First-principles data

Q: What does G0W0@r2SCAN give for tetragonal CdSiP<sub>2</sub> (I-42d) (r2SCAN-optimized structure)?
A: The computed band gap is 2.1 eV.
In experiments on CdSiP2 (I-42d), the band gap is 2.1 eV (chalcopyrite, 300 K).

Q: What does r2SCAN give for orthorhombic CrOCl (Pmmn)?
A: The volume is 17 Å³/atom.

Task: estimate the G0W0@r2SCAN, plus r2SCAN's shift by spin-orbit coupling result for tetragonal TlSe (I4/mcm) (on the r2SCAN+rVV10 structure).
Answer: computed band gap 0.7 eV
When it is measured, the band gap is 0.75 eV (tetragonal).

Task: estimate the LDA result for triphylite (LiFePO<sub>4</sub>).
Answer: energy of formation -2.1 eV/atom
Experimentally, it has a formation enthalpy of -1616 kJ/mol (triphylite, 298 K).

Q: What does revTPSS give for Cs2NaBiCl6 (Fm-3m)?
A: The energy of formation is -1.7 eV/atom.

Q: What does r2SCAN+D4 give for antifluorite Mg<sub>2</sub>Sn?
A: The elastic constant C33 is 90.3 GPa, the elastic constant C44 is 41.0 GPa and the elastic constant C66 is 41.0 GPa.
Experimentally, Mg2Sn (Fm-3m) has a C44 of 36.6 GPa (300 K).

Task: estimate the PBEsol result for TiAl3-type VPt<sub>3</sub>.
Answer: spin moment of V 0.63 μB and spin moment of Pt 0.03 μB
Measurements on VPt3 (phase not stated) find an ordered moment of 1 μB (for V, 1.7 K, atomically ordered).

Task: estimate the RPBE result for monoclinic WCl<sub>4</sub> (C2/m).
Answer: volume 34 Å³/atom

Q: What does LDA give for YB4 (P4/mbm)?
A: The energy of formation is -0.6 eV/atom.
When YB4 (P4/mbm) is measured, the formation enthalpy is -261.7 kJ/mol, or -0.5425 eV/atom (UB4 type, 298 K, reaction calorimetry with Pt).

Task: estimate the LAK result for trigonal Cr<sub>2</sub>N (P-31m).
Answer: energy of formation -0.3 eV/atom
Measurements on it find a formation enthalpy of -31 kcal/mol (hexagonal close-packed, N superlattice, 298 K).

Q: What does rev-vdW-DF2 give for beta-UO<sub>3</sub>?
A: The energy of formation is -3.1 eV/atom.
In the lab, UO3 (P21) shows a formation enthalpy of -1220.3 kJ/mol (β, 298.15 K, solution calorimetry).

Task: estimate the LDA result for fcc Pt.
Answer: lattice constant a 3.894 Å
In the lab, it shows a = 3.92 Å (fcc).

Task: estimate the PBE result for NaCl-type UN.
Answer: net moment 0.6 μB/atom

Q: What does PBEsol give for γ-Ni?
A: The isotropic shear modulus is 109 GPa, the isotropic Young's modulus is 283 GPa, the isotropic Poisson's ratio is 0.296, the elastic constant C11 is 321 GPa, the elastic constant C12 is 186 GPa and the elastic constant C13 is 186 GPa.
As measured, it has a shear modulus of 78 GPa (fcc), a Young's modulus of 207 GPa, a Poisson's ratio of 0.31 (fcc), a C11 of 247 GPa (fcc, 300 K) and a C12 of 154.9 GPa (single crystal, 300 K).

Q: What does r2SCAN+D3 give for rock-salt PbTe?
A: The volume is 34 Å³/atom.
As measured, it has a volume of 33.73 Å³/atom (diffraction).

Q: What does RPA give for rock-salt RbBr (geometry optimized at the r²SCAN+rVV10 level)?
A: The bulk modulus is 15 GPa.
When it is measured, the bulk modulus is 13.24 GPa (NaCl structure, ultrasonic).

Q: What does r2SCAN+D4 give for antifluorite K2O (Fm-3m)?
A: The lattice constant a is 6.345 Å.
As measured, it has a = 6.453 Å (fluorite or antifluorite).

Task: estimate the HSEsol result for A-type Pr<sub>2</sub>O<sub>3</sub> (remark: 4f levels left out).
Answer: computed least direct gap 5.45 eV

Q: What does PBEsol give for zinc-blende InSb (F-43m)?
A: The elastic constant C33 is 61.2 GPa, the elastic constant C44 is 27.5 GPa and the elastic constant C66 is 27.5 GPa.
Experimentally, it has a C44 of 30.2 GPa (single crystal, 300 K).

Task: estimate the HSEsol result for B2 ZrIr.
Answer: volume 17 Å³/atom
Experiment gives it a volume of 18.26 Å³/atom (diffraction).

Task: estimate the LAK result for A15 V<sub>3</sub>Ga.
Answer: volume 15 Å³/atom

Q: What does revTPSS give for CdMoTeO6 (P-421m)?
A: The volume is 14 Å³/atom.
In the lab, it shows a volume of 14.07 Å³/atom (293 K, diffraction).

Q: What does rev-vdW-DF2 give for CoS2 (Pa-3)?
A: The spin moment of Co is 0.86 μB.
Measurements on it find an ordered moment of 0.85 μB (for Co, neutron diffraction).

Task: estimate the r2SCAN result for CsCl-type PdIn.
Answer: energy of formation -0.6 eV/atom
When PdIn (Pm-3m) is measured, the formation enthalpy is -122.8 kJ/mol, or -0.6364 eV/atom (powder, 320 K, liquid-tin solution calorimetry).